K3Ga2(PO4)3 (Pna21): theory against experiment

Volume
- calculated, DFT (r2SCAN): 15.61 Å³/atom
- experiment: 15.47 Å³/atom (293 K, diffraction)